First-principles data

r2SCAN meta-GGA run on V3WCN2 in Imm2, ε_biax = -2.4% in the (010) plane finished: atomic volume = 9.6 Å³/atom
WC run on K2AlF6 in P-3m1, external pressure of 5 GPa finished: atomic volume = 12.3 Å³/atom
HSE06+D3(BJ) run on P4S9 in P2_1/c finished: atomic volume = 23.7 Å³/atom [experiment: volume 25.03 Å³/atom (diffraction)]
MACE-MPA-0+D3(BJ) (machine-learned potential) run on UCdO4 in R-3m, ε_biax = +3% in the (0001) plane finished: atomic volume = 13.1 Å³/atom [experiment: unstrained UCdO4 (Cmmm): volume 14.09 Å³/atom (diffraction)]
r²SCAN+D4 run on GaSCl in Amm2, ε_biax = +0.75% in the (001) plane finished: atomic volume = 26.3 Å³/atom
MEAM (force field) run on CoPd5 in R32 finished: atomic volume = 14.0 Å³/atom
DFT (PBEsol) run on Nb3Ga4 in Immm finished: atomic volume = 16.1 Å³/atom
PET-OMat-S (machine-learned potential) run on ZrMoSi in Pnma, ε_biax = +2% in the (100) plane finished: atomic volume = 17.4 Å³/atom
AM05 run on BeCd3Se2Te2 in Pmm2 finished: atomic volume = 28.2 Å³/atom
r2SCAN meta-GGA run on rock-salt CrC, ε_biax = -1% in the (001) plane (remark: doubtful) finished: atomic volume = 8.8 Å³/atom
DFT (PBEsol) run on MoIrCo6 in P4/mmm finished: atomic volume = 11.2 Å³/atom
PET-OMAD-S (machine-learned potential) run on Ti4Rh4AsP3 in P-43m finished: atomic volume = 15.6 Å³/atom
rev-vdW-DF2 run on V2SSe3 in Pmn21, +3% biaxial strain in the (001) plane finished: atomic volume = 19.9 Å³/atom
r2SCAN meta-GGA run on MgYAu2 in P6_3/mmc finished: atomic volume = 21.0 Å³/atom
r2SCAN meta-GGA run on β′-MoO3 in P21/c, at 4.5 GPa finished: atomic volume = 12.1 Å³/atom [experiment: MoO3 (P21/c) at ambient pressure: volume 13.18 Å³/atom (diffraction)]
SevenNet-0 (machine-learned potential) run on HfZrTaO6 in I4mm finished: atomic volume = 10.9 Å³/atom
DFT (PBEsol) run on In4Ga2P3As3 in P3m1 finished: atomic volume = 24.9 Å³/atom
DFT (PBEsol) run on HfSnS2Te2 in Imma finished: atomic volume = 26.6 Å³/atom
DFT-LDA run on demicheleite-(Br) (BiSBr) finished: atomic volume = 25.5 Å³/atom [experiment: volume 26.00 Å³/atom (diffraction)]
r²SCAN+rVV10 run on Ag2MoTe4 in I-42m finished: atomic volume = 30.8 Å³/atom
HISS run on Cd5Hg3Se6Te2 in R3m finished: atomic volume = 30.1 Å³/atom
r2SCAN meta-GGA run on SnSi3O8 in P2/m finished: atomic volume = 8.8 Å³/atom
DFT (PBEsol) run on TaPd in P4/nmm, ε_biax = -1.5% in the (001) plane finished: atomic volume = 15.9 Å³/atom
PET-OMAD-S (machine-learned potential) run on La4FeCuCo2Ge8 in Cm finished: atomic volume = 18.9 Å³/atom